Computed values

| formula | symmetry | system | theory | remark | result | experiment |
|---|---|---|---|---|---|---|
| TiSe2 | R-3m | (0001) biaxial strain, ε = +1.6% | r²SCAN+rVV10 | - | mean Fermi velocity 3.120 10⁵ m/s | - |
| La4IrSeS2 | P2/m | - | DFT-r2SCAN | - | density of states within about 0.2 eV of the Fermi level 0.712 states/eV per atom | - |
| Al4SnSiTe2 | I-4 | - | DFT (LDA) | - | calculated smallest direct gap 0.983 eV | - |
| Pb3SnSeTe2S | Pmm2 | (001) biaxial strain, ε = -1.6% | DFT-HSE06 | doubtful: the cells may differ in a second way, such as a distortion that only some of them made, so their differences needn't come from the stated change | calculated band gap 0.26 eV | - |
| C3H6N8O6 | P-1 | at 2 gigapascals | HSE06+D3(BJ) | without LO-TO splitting | highest zone-center phonon 3625 cm-1 | - |
| La2YMn4Sn4 | Immm | at 6 gigapascals | DFT-HSE06 | not the ground state | density of states within about 0.4 eV of the Fermi level 0.515 states/eV per atom; spin polarisation near the Fermi level -63.32 %; largest spin moment on one atom 4.316 μB | - |
| PtCoSn | C2/m | - | TM | - | magnetic moment 0.37 μB/atom | - |
| WPt4 | I4/m | - | SevenNet-l3i5 (machine-learned potential) | - | volume 15.5 Å³/atom | - |
| C5H8NO3PS | P2_1/c | at 1.5 gigapascals | DD-r²SCANH | - | calculated band gap 5.31 eV | - |
| NbSn2 | Fddd | - | DFT-r2SCAN | - | volume 22.5 Å³/atom | volume = 22.19 Å³/atom (diffraction) |
| MgTlO6Br | P312 | with the lattice vectors of MgTlO6I | DFT-PBEsol | - | bulk modulus 89 GPa | - |
| PuGe3 | Pm-3m | - | PBEsol+SOC | not the ground state | magnetic moment 1.00 μB/atom | - |